We ran r²SCAN on Sn (space group Pa-3) and found that its theoretical band gap is 0.0 eV. In experiments on Sn (Fd-3m), the band gap is 0 eV (at an unstated temperature).
When the (11$\bar{2}$0) YAgOSe surface (space group R$\bar{3}$m) (7.9 Å film) is calculated with HISS, the theoretical band gap is 2.4 eV.
We ran r²SCAN on the (100) MgCd$_2$S$_2$Se surface (space group Imm2) (10.4 Å film) and found that its theoretical band gap is 2.4 eV.
We ran EV93 on a slab cut parallel to the (110) plane of CaMgY$_2$ (about 8 Å thick (on the ordered crystal's own axes), with Na for the outermost Ca) and found that its theoretical band gap is 0.0 eV.